crystal  symmetry  case  theory  result  experiment
TaW2Ga  P4/mmm  -  MS-PBEl  formation energy 0.08 eV per atom  -
BaFe2C2  I4/mmm, tetragonal  -3% (001) biaxial strain  MACE-MPA-0 (machine-learned potential)  energy relative to the unstrained cell 23.06 meV/atom; mean in-plane stress, positive in tension -8.591 GPa  -
Co4Al3Sn  P4/mmm, tetragonal  same cell size and shape as Co4Al3Ge  HSE06  density of states within about 0.2 eV of the Fermi level 0.231 states/eV per atom; spin polarisation near the Fermi level 8.93 %; largest spin moment on one atom 0.983 μB  -
ZnBiTe  Pmn2_1, orthorhombic  -  PBEsol  bulk modulus 50 GPa  -
HfMo2Si2C5  P3m1, trigonal  -  vdW-DF-cx  volume 12.4 Å³ per atom  -
CsCl-type CsBr  Pm-3m, cubic  -  r2SCAN  lattice constant a 4.325 Å; density 4.367 g/cm³; mean distance to the nearest neighbour 3.746 Å; shortest distance from Cs to another atom 3.746 Å  a = 4.286 Å (CsCl type, 298 K), density 4.43 g/cm³ (CsCl type)
Rh4Sn3Pb5  P-43m, cubic  +1.2% strain applied along the [110] axis  HSE06  energy relative to the unstrained cell 0.616 meV/atom; uniaxial stress, positive in tension 0.873 GPa  -
Ga2Al  P4/mmm  -  SCAN  volume 17.7 Å³ per atom  -
NbMo4Pt2Ru  P-4m2, tetragonal  -  r2SCAN  density 12.88 g/cm³; mean distance to the nearest neighbour 2.544 Å; lattice constant a 5.009 Å; lattice constant c 4.975 Å; mean distance from the Ru site to its 14 nearest neighbours 2.886 Å  -
Zr2V3Ir  R-3m, rhombohedral  -  PBEsol  elastic constant C33 302.4 GPa; elastic constant C44 77.85 GPa; Poisson's ratio (Hill average) 0.338; longitudinal speed of sound in a polycrystal 5.594 km/s; transverse speed of sound in a polycrystal 2.768 km/s; elastic Debye temperature 366.4 K  -
NaScMnCl6  P312, trigonal  -  PBEsol  shear modulus (Hill average) 9.98 GPa; Young's modulus (Hill average) 25.97 GPa; elastic constant C11 47.52 GPa; elastic constant C12 21.55 GPa; elastic constant C13 12.72 GPa; elastic constant C33 23.29 GPa  -
MgZn4S5  I-4m2  -  PET-MAD-S 1.6 (machine-learned potential)  elastic constant C44 42.37 GPa; Poisson's ratio (Hill average) 0.313; longitudinal speed of sound in a polycrystal 5.542 km/s; transverse speed of sound in a polycrystal 2.893 km/s; elastic Debye temperature 354.0 K  -
ordered Mg0.5Hg0.25Zn0.25Te  Pmm2, orthorhombic  -  HSE06  computed band gap 1.81 eV  -
ordered Ba0.25Ca0.75Te  P4/mmm, tetragonal  -  SevenNet-l3i5+D3(BJ) (machine-learned potential)  lowest optical phonon at the zone centre (negative if imaginary) 30.08 cm⁻¹  -
MgGeS2  R-3m, rhombohedral  -  PET-OMat-S (machine-learned potential)  bulk modulus 66 GPa  -
MgVO3  Cmcm, orthorhombic  +0.8% (100) biaxial strain  HISS  volume 13.9 Å³ per atom  unstrained MgVO3 (Cmmm): volume 13.88 Å³/atom (diffraction)